1. Mg₃BN₃ [#176], under an applied pressure of 9 GPa: DSH calculated E_g 3.98 eV
2. RbCsH₂S₂ [#6], +1.5% (100) biaxial strain: PET-OMat-S (machine-learned potential) (remark: without LO-TO splitting) highest optical phonon frequency at Γ 2601 cm^-1
3. TiAlSe [P4/nmm]: r²SCAN bulk elastic modulus 101 GPa
4. AgCuScY [#99]: HSE (remark: doubtful: it includes the strain energy of another functional's geometry) formation energy per atom -0.27 eV atom⁻¹
5. Pb₂GeTe₂F₂ [#115]: PET-MAD-S 1.6 (machine-learned potential) (remark: without LO-TO splitting) highest optical phonon frequency at Γ 223 cm^-1
6. Mg₄SSe₃ [#221]: r²SCAN calculated E_g 2.57 eV
7. Ta4CN [C2/m]: MS-PBEl (remark: doubtful: it includes the strain energy of another functional's geometry) formation energy per atom -0.67 eV atom⁻¹
8. wurtzite GaN [#186]: PET-MAD-S 1.6 (machine-learned potential) cell volume per atom 11.4 Å3/atom; vs observed: volume 11.52 Å³/atom (diffraction)
9. Bi₂Se₂Te [#139]: r²SCAN ρ_calc 7.613 g/cm³, mean nearest-neighbour distance 3.053 Å, unit-cell edge length a 4.819 Å, c-axis lattice parameter 13.22 Å, average of the 4 shortest interatomic distances from the Se site 2.856 Å; vs observed: Bi2Se2Te (tetradymite structure, R-3m): density 7.94 g/cm³ (from X-ray cell)
10. AuMgP [#129]: HSE (remark: doubtful: it includes the strain energy of another functional's geometry) formation energy per atom -0.26 eV atom⁻¹
11. AlAuSe₂ [#122]: MACE-MPA-0 (machine-learned potential) cell volume per atom 24.9 Å3/atom
12. BaPO₃ [#225]: HSE calculated E_g^dir 3.210 eV
13. Ti₂ZrMg₃N₆ [#12]: PET-OMAD-S (machine-learned potential) bulk elastic modulus 195 GPa
14. NiIrCa₂ [#160]: r2SCAN+rVV10 average DOS within approximately ±0.2 eV of the Fermi level 0.899 states/eV per atom, average v_F 2.687 10⁵ m/s, spin polarization around the Fermi energy -51.87 %, maximum spin magnetic moment on a single atom 0.242 μB
15. MoNbSi₄ [#123]: SevenNet-0 (machine-learned potential) frequency of the lowest Γ-point optical mode (negative values denote imaginary frequencies) 90.58 cm^-1
16. Zn₄Cd₂S₅Se [#160]: GGA-PBEsol (remark: without LO-TO splitting) highest optical phonon frequency at Γ 339 cm^-1
17. CuMgP [#186]: GGA-PBEsol cell volume per atom 14.7 Å3/atom
18. AlGa₄InN₆ [#156]: r²SCAN (remark: without LO-TO splitting) highest optical phonon frequency at Γ 784 cm^-1
19. Zr₂HfSe₃Te₃ [#157]: rVV10 formation energy per atom -1.06 eV atom⁻¹
20. SnNi₂Sb [#187], +2.4% (0001) biaxial strain: r²SCAN unit-cell edge length a 4.033 Å, c-axis lattice parameter 4.966 Å, ρ_calc 8.497 g/cm³, mean nearest-neighbour distance 2.549 Å, minimum first-shell distance around Sn 2.644 Å, maximum first-shell bond length around tin 2.644 Å
21. AlInN₂ [#160]: DD-r2SCANH calculated E_g^dir 2.041 eV; vs observed: Al0.5In0.5N (alloy, wurtzite, P63mc): optical gap 2.56 eV (film, sputtered on sapphire, degenerate n-type 10^20-10^21 cm-3, Burstein-Moss shifted)
22. NaLaO2 [R3m]: r²SCAN hole conductivity effective mass (directional harmonic mean) 1.404 m_0
23. In3AlPAs3 [Pmm2], at 2 GPa: HSE calculated E_g^dir 1.200 eV
24. ZrPt2SSe5 [P3m1], +2.25% uniaxial strain along [0001], other dimensions held: GFN1-xTB (tight binding) (remark: doubtful: it relaxed to a cell whose proportions differ from the given one's by over 8%) frequency of the lowest Γ-point optical mode (negative values denote imaginary frequencies) -28.76 cm^-1
25. Al7As2Sb5 [R3m]: PET-OMAD-S+D3(BJ) (machine-learned potential) single-crystal elastic constant C44 25.74 GPa, Poisson's ratio (Hill) 0.286, empirical-model Hv 4.415 GPa, longitudinal sound speed in the polycrystalline material 4.788 km/s, v_t (polycrystal) 2.622 km/s, θ_D from elastic constants 292.2 K
26. RuNi [R-3m]: GGA-PBEsol cell volume per atom 12.0 Å3/atom
27. Sc2RuCd2 [I4/mmm]: PET-OMat-S (machine-learned potential) bulk elastic modulus 70 GPa
28. LiN₃ [#166]: HSE cell volume per atom 11.2 Å3/atom
29. orthorhombic LaScO3 [Pnma]: r²SCAN cell volume per atom 13.3 Å3/atom; vs observed: volume 13.31 Å³/atom (diffraction)
30. chalcopyrite ZnSiP₂ [#122]: vdW-DF frequency of the lowest Γ-point optical mode (negative values denote imaginary frequencies) 111.7 cm^-1
31. GaAuNi₂ [#123], -2.4% (001) biaxial strain: HSE12s (remark: without LO-TO splitting) highest optical phonon frequency at Γ 248 cm^-1
32. PbNb₂C [#194]: HSE12 bulk elastic modulus 171 GPa